ordered Ge0.75Si0.25 (R3m, No. 160) by DFT-LDA => average volume per atom 21.2 A^3/atom
CsCl-type ruthenium aluminide by r2SCAN meta-GGA => average volume per atom 13.3 A^3/atom [lab value: volume 13.39 Å³/atom (diffraction)]
2H-indium arsenide by PW91 => average volume per atom 29.6 A^3/atom [lab value: InAs (F-43m): volume 27.79 Å³/atom (diffraction)]
KScHf2O6 (P4/mmm) by SevenNet-0 (machine-learned potential) => average volume per atom 13.5 A^3/atom
ordered SrZr0.5Ti0.5O3 (I4/m, No. 87), uniaxial strain ∥ [001]: +0.5% by rigid-ion Morse (force field) => average volume per atom 13.1 A^3/atom
Na3CoO3 (I-43m, No. 217), uniaxial strain ∥ [001]: -0.75% by SevenNet-l3i5 (machine-learned potential) => average volume per atom 15.7 A^3/atom [lab value: unstrained Na3CoO3 (P-1): volume 13.78 Å³/atom (diffraction)]
LiInTe2 (R3m) by PET-OMat-S+D3(BJ) (machine-learned potential) => average volume per atom 31.7 A^3/atom
Sc2Hf5ZrN2 (Amm2) by DFT (PBEsol) => average volume per atom 18.0 A^3/atom